{"formula": "ZrIrCoZn", "sg": "F-43m", "case": "(110) surface, 8.7 Å film", "xc": "MS-PBEl", "density of states within about 0.2 eV of the Fermi level [states/eV per atom]": 0.639}
{"formula": "beta-technetium trichloride", "case": "two-dimensional (2D) nanosheet, 1 layer", "xc": "r2SCAN", "density of states within about 0.2 eV of the Fermi level [states/eV per atom]": 0.752}
{"formula": "LaSnO", "sg": "P4/nmm", "case": "(100) surface, 6.1 Å film", "xc": "LDA", "density of states within about 0.2 eV of the Fermi level [states/eV per atom]": 0.179}
{"formula": "Mo₂Ti", "case": "(110) slab, about 11 Å thick, with Al for the outermost Ti", "xc": "HSE12s+SOC", "density of states within about 0.2 eV of the Fermi level [states/eV per atom]": 0.717}
{"formula": "Pd₄HfSc₃", "sg": "R3̄m, rhombohedral", "case": "(112̄0) surface, 6.9 Å film", "xc": "mTASK", "density of states within about 0.2 eV of the Fermi level [states/eV per atom]": 0.529}
{"formula": "Al₃IrNb₂", "sg": "P6₃/mmc, hexagonal", "case": "(101̄0) surface, 8.9 Å film", "xc": "PBEsol", "density of states within about 0.2 eV of the Fermi level [states/eV per atom]": 0.504}
{"formula": "Ir₂ErSi₂", "sg": "I4/mmm, tetragonal", "xc": "r2SCAN+SOC", "density of states within about 0.2 eV of the Fermi level [states/eV per atom]": 0.508, "largest spin moment on one atom [μB]": 2.692, "largest orbital moment on one atom, in size [μB]": 1.020, "expt.": "ordered moment = 8.76 μB (for Er, neutron diffraction and Mössbauer study)"}
{"formula": "Cu₄Ag₃", "sg": "R3̄m, rhombohedral", "xc": "PBEsol", "density of states within about 0.2 eV of the Fermi level [states/eV per atom]": 0.285, "shear modulus (Hill average) [GPa]": 39.06, "Young's modulus (Hill average) [GPa]": 107.2, "elastic constant C11 [GPa]": 209.1, "elastic constant C12 [GPa]": 117.5, "elastic constant C13 [GPa]": 99.04}
{"formula": "B2 VRu", "sg": "Pm-3m", "case": "(110) surface, 6.3 Å film", "xc": "rVV10", "density of states within about 0.2 eV of the Fermi level [states/eV per atom]": 1.057}
{"formula": "MnNiCu2", "sg": "I4/mmm", "case": "(100) surface, 3.5 Å film", "xc": "PBEsol", "density of states within about 0.2 eV of the Fermi level [states/eV per atom]": 0.592, "spin polarisation near the Fermi level [%]": -40.57, "largest spin moment on one atom [μB]": 3.827}
{"formula": "MoTa", "case": "(001) slab, about 11 Å thick ({110} on the underlying cubic axes), with W for the outermost Ta", "xc": "LDA", "density of states within about 0.2 eV of the Fermi level [states/eV per atom]": 0.647}
{"formula": "NbPt2", "case": "(110) film, about 10 Å thick, with Ti for the outermost Nb", "xc": "r2SCAN", "density of states within about 0.2 eV of the Fermi level [states/eV per atom]": 0.512}
{"formula": "GaAgLa₆", "sg": "I4/mmm, tetragonal", "case": "(1 0 0) surface, 5.3 Å film", "xc": "PBEsol", "density of states within about 0.2 eV of the Fermi level [states/eV per atom]": 1.582}
{"formula": "TaHfB₄", "sg": "P6/mmm, hexagonal", "case": "(112̄0) surface, 6.2 Å film", "xc": "PBEsol", "density of states within about 0.2 eV of the Fermi level [states/eV per atom]": 0.308}
{"formula": "CuPt₂Ti", "sg": "I4/mmm, tetragonal", "case": "(1 0 0) surface, 5.8 Å film", "xc": "r2SCAN", "density of states within about 0.2 eV of the Fermi level [states/eV per atom]": 1.148}
{"formula": "AlP₃", "sg": "R3̄m, rhombohedral", "xc": "r2SCAN+rVV10", "density of states within about 0.2 eV of the Fermi level [states/eV per atom]": 0.039}
{"formula": "GaN (gallium(III) nitride)", "case": "(110) slab, about 8 Å thick, with In for the outermost Ga", "xc": "r2SCAN", "density of states within about 0.2 eV of the Fermi level [states/eV per atom]": 0.114}
{"formula": "AlFe₂", "sg": "I4₁/amd, tetragonal", "case": "(1 1 0) surface, 5.0 Å film", "xc": "HSE06", "density of states within about 0.2 eV of the Fermi level [states/eV per atom]": 0.293, "spin polarisation near the Fermi level [%]": 1.36, "largest spin moment on one atom [μB]": 3.106}
{"formula": "Al₃Cu₂Ru", "sg": "P4/mmm, tetragonal", "case": "(1 1 0) surface, 12.8 Å film", "xc": "r2SCAN", "density of states within about 0.2 eV of the Fermi level [states/eV per atom]": 0.292}
{"formula": "HgNaRb₂F₆", "sg": "I4/m, tetragonal", "case": "(1 0 0) surface, 9.2 Å film", "xc": "r2SCAN", "density of states within about 0.2 eV of the Fermi level [states/eV per atom]": 0.893}
{"formula": "TiRuRhZn", "sg": "F-43m", "case": "(110) surface, 8.5 Å film", "xc": "LDA", "density of states within about 0.2 eV of the Fermi level [states/eV per atom]": 0.627}
{"formula": "ScHfP2", "sg": "R-3m", "case": "(10-10) surface, 10.6 Å film", "xc": "HSE12s", "density of states within about 0.2 eV of the Fermi level [states/eV per atom]": 0.395}
{"formula": "Cu₄AuY₅", "sg": "P4/mmm, tetragonal", "xc": "HSE06", "density of states within about 0.2 eV of the Fermi level [states/eV per atom]": 0.486}
{"formula": "Au₆Zr₂Sc", "sg": "C2/m, monoclinic", "case": "(0 1 0) surface, 7.7 Å film", "xc": "HISS", "density of states within about 0.2 eV of the Fermi level [states/eV per atom]": 0.409}
{"formula": "Bi₂NiZr₄", "sg": "I4/mcm, tetragonal", "case": "(1 0 1) surface, 6.9 Å film", "xc": "HSE06", "density of states within about 0.2 eV of the Fermi level [states/eV per atom]": 0.622}
{"formula": "CuCo₂Sc₄", "sg": "R3̄m, rhombohedral", "xc": "PBEsol", "density of states within about 0.2 eV of the Fermi level [states/eV per atom]": 0.709}
{"formula": "LaRhGa", "sg": "P63/mmc", "case": "(11-20) surface, 6.5 Å film", "xc": "SOGGA", "remark": "doubtful: the cell's symmetry or starting geometry may have kept it from a lower structure", "density of states within about 0.2 eV of the Fermi level [states/eV per atom]": 0.924}
{"formula": "Sn₃NiPt₂La₃", "sg": "P6̄2m, hexagonal", "xc": "BEEF-vdW", "density of states within about 0.2 eV of the Fermi level [states/eV per atom]": 0.388}
{"formula": "AlNbC2", "sg": "R-3m", "case": "(11-20) surface, 4.7 Å film", "xc": "WC", "density of states within about 0.2 eV of the Fermi level [states/eV per atom]": 0.436}
{"formula": "Sc6Au5Ga", "sg": "Cmmm", "case": "(010) surface, 21.4 Å film", "xc": "r2SCAN", "remark": "doubtful", "density of states within about 0.2 eV of the Fermi level [states/eV per atom]": 0.611}
{"formula": "ScSeS", "sg": "P21", "xc": "r2SCAN", "remark": "doubtful: the cell's symmetry or starting geometry may have kept it from a lower structure", "density of states within about 0.2 eV of the Fermi level [states/eV per atom]": 0.000}
{"formula": "GaAuMg₆", "sg": "I4/mmm, tetragonal", "xc": "OFR2", "density of states within about 0.2 eV of the Fermi level [states/eV per atom]": 0.338}